First-principles data

1. LiMnNaO$_{2}$ (I2$_{1}$2$_{1}$2$_{1}$, No. 24): DFT (PBEsol) total magnetic moment per atom 0.00 μB per atom
2. BGa$_{3}$H$_{16}$Li$_{4}$ (P2, No. 3): r2SCAN meta-GGA computed lowest direct bandgap 5.55 eV
3. La$_{2}$MnMoO$_{6}$ (P2$_{1}$/c, No. 14): r²SCAN+U formation energy -2.98 eV atom⁻¹
4. CoHO$_{2}$ (C2/m, No. 12): r2SCAN meta-GGA V/N 7.6 A^3/atom [lab value: CoHO2 (P63/mmc): volume 7.77 Å³/atom (diffraction)]